{"formula": "GdAlC", "sg": "Cmcm", "xc": "DFT (r2SCAN)", "bulk modulus [GPa]": 101}
{"formula": "orthorhombic OsB2", "xc": "DFT (r2SCAN)", "bulk modulus [GPa]": 324, "experiment": "bulk modulus 343 GPa (equation of state)"}